Calculated properties

Calculations on hexagonal ScAgO$_{2}$ (space group P6$_{3}$/mmc, no. 194) ((0001) biaxial strain, ε = -0.5%) with vdW-DF-cx yield an electron band mass of 0.56 m_0. Calculations on trigonal RbAgTiF$_{6}$ (space group P312, no. 149) with SevenNet-l3i5+D3(BJ) (machine-learned potential) yield a formation energy per atom of -2.83 eV/atom. Calculations on hexagonal LaPdSn (space group P6$_{3}$/mmc, no. 194) with HSE yield a computed energy band gap of 0.00 eV. With GGA-PBEsol, we obtain for Ba2BiNbO6 (space group C2/m) (+1.6% uniaxial strain along [001], other dimensions held) a computed direct gap E$_{g}$,dir of 2.010 eV. In the lab, Ba2BiNbO6 (double perovskite, R-3) shows a smallest direct gap of 3.24 eV (film, UV-vis transmission and reflection). Calculations on BAl4AsSb4 (space group R3m) with PET-OMAD-S (machine-learned potential) yield a min. optical phonon freq. at Γ (imag. as negative) of 37.06 1/cm. Calculations on orthorhombic Y$_{5}$SbBi$_{4}$ (space group Immm, no. 71) with SCAN yield a N(E) within ~0.2 eV of E$_{F}$ of 0.134 states/eV per atom. Calculations on rhombohedral AgSbF$_{6}$ (space group R$\bar{3}$, no. 148) (at 12 GPa) with HSE yield a mean atomic volume of 12.4 Å^3/atom. In the lab, AgSbF6 (Ia-3) at ambient pressure shows a volume of 14.93 Å³/atom (diffraction). Calculations on Au3Cu5 (space group Cmmm) (+2.4% biaxial strain in the (001) plane) with r2SCAN+SOC yield a mean atomic volume of 13.9 Å^3/atom. Calculations on Mg3Pt2CuGa3 (space group P-62m) with GGA-PBEsol yield a min. optical phonon freq. at Γ (imag. as negative) of 79.82 1/cm. With GGA-PBEsol, we obtain for monoclinic CaGeS$_{2}$ (space group Pm, no. 6) a mean atomic volume of 21.5 Å^3/atom. With r²SCAN, we obtain for trigonal Sn$_{2}$GeC$_{9}$ (space group P3m1, no. 156) a density of 5.958 g/cm³, a mean nearest-neighbour (NN) spacing of 1.740 Å, an a-axis lattice constant of 2.675 Å, a lattice parameter c of 18.80 Å and a ⟨d$_{NN}$⟩ (C site, 4-fold coordination) of 1.734 Å. With r²SCAN, we obtain for hexagonal YAgAs (space group P6$_{3}$/mmc, no. 194) (in the unit cell of YPdAs) a mean nearest-neighbour (NN) spacing of 2.693 Å and a ⟨d$_{NN}$⟩ (Ag site, 3-fold coordination) of 2.487 Å. Calculations on ZrTiSe4 (space group C2/m) with LDA yield a N(E) within ~0.2 eV of E$_{F}$ of 0.184 states/eV per atom. With GGA-PBEsol, we obtain for hexagonal Sc$_{2}$Ni$_{2}$GeSi (space group P$\bar{6}$m2, no. 187) (remark: doubtful) a N(E) within ~0.2 eV of E$_{F}$ of 0.472 states/eV per atom. Calculations on orthorhombic Li$_{3}$Cu$_{2}$ (space group Fmmm, no. 69) with HSEsol yield a computed energy band gap of 0.00 eV. With LDA, we obtain for monoclinic BeCdSe$_{2}$ (space group Cm, no. 8) ((010) plane strained biaxially by -2.25%, remaining dimensions unchanged) a computed direct gap E$_{g}$,dir of 1.542 eV. Calculations on TiTa2Nb3 (space group P4/mmm) with GGA-PBEsol yield a B$_{0}$ of 175 GPa. Calculations on rhombohedral Bi$_{2}$Te$_{3}$ (space group R$\bar{3}$m, no. 166) (uniaxial [1$\bar{1}$00] strain of -3.6%, laterally clamped) with HSE06+D3 yield a computed energy band gap of 0.75 eV. Experiment gives unstrained Bi2Te3 (rhombohedral tetradymite, R-3m) a band gap of 0.17 eV. Calculations on orthorhombic La$_{3}$HfSc$_{2}$Ga$_{6}$ (space group Cmmm, no. 65) with PET-MAD-S 1.6 (machine-learned potential) yield a formation energy per atom of -0.57 eV/atom. With MACE-MPA-0 (machine-learned potential), we obtain for hexagonal Ti$_{2}$W$_{3}$C$_{2}$N$_{3}$ (space group P$\bar{6}$m2, no. 187) (remark: without LO-TO splitting) a highest-frequency Γ mode without LO–TO splitting of 498 1/cm. With GGA-PBEsol, we obtain for tetragonal La$_{3}$Zn$_{2}$Si (space group P4/mmm, no. 123) a mean atomic volume of 24.8 Å^3/atom. Calculations on Al5As3Se3 (space group Pmm2) with MS1 yield a mean atomic volume of 24.5 Å^3/atom. With r²SCAN, we obtain for Cu2MgGeSe4 (space group I-42m) (on the lattice of Cu2CdGeSe4) a mean nearest-neighbour (NN) spacing of 2.443 Å and a ⟨d$_{NN}$⟩ (Mg site, 4-fold coordination) of 2.613 Å. Calculations on tetragonal SrMg$_{2}$Bi$_{2}$ (space group I4/mmm, no. 139) ((001) biaxial strain, ε = +1%) with HSE yield a computed energy band gap of 0.28 eV. Calculations on orthorhombic La$_{2}$Pt$_{4}$ZnAg$_{3}$ (space group C222, no. 21) ((100) biaxial strain, ε = +2%) with optB86b-vdW yield a computed energy band gap of 0.00 eV. Calculations on cubic ZrIrCoAl (space group F$\bar{4}$3m, no. 216) ((001) biaxial strain, ε = +1.2%) with GGA-PBEsol yield a mean atomic volume of 14.9 Å^3/atom. With r²SCAN, we obtain for NbMoSi4 (space group C2/m) (at 6 GPa) a min. optical phonon freq. at Γ (imag. as negative) of 206.7 1/cm. Calculations on tetragonal CuPt (space group P4/nmm, no. 129) with r²SCAN yield a computed energy band gap of 0.00 eV. With HSE, we obtain for HgSnSe (space group Cmme) (at 3 GPa) a computed energy band gap of 0.00 eV. Calculations on VGeP (space group I4mm) with GGA-PBEsol yield a N(E) within ~0.2 eV of E$_{F}$ of 0.465 states/eV per atom, a Fermi velocity averaged over the Fermi surface of 3.295 10⁵ m/s, a Voigt–Reuss–Hill shear modulus of 120.6 GPa, a VRH Young's modulus of 285.6 GPa, a C$_{11}$ of 315.8 GPa and a C$_{12}$ of 105.0 GPa. Calculations on Mg2BeHgZn2Te4S2 (space group P1) with GGA-PBEsol (remark: doubtful) yield a mean electronic dielectric constant ε$_{∞}$ of 7.774 and a directionally averaged long-wavelength refractive index of 2.788. With WC, we obtain for monoclinic Mg$_{2}$Zn$_{2}$Se$_{3}$Te (space group Cm, no. 8) (remark: doubtful: it includes the strain energy of another functional's geometry) a formation energy per atom of -0.81 eV/atom.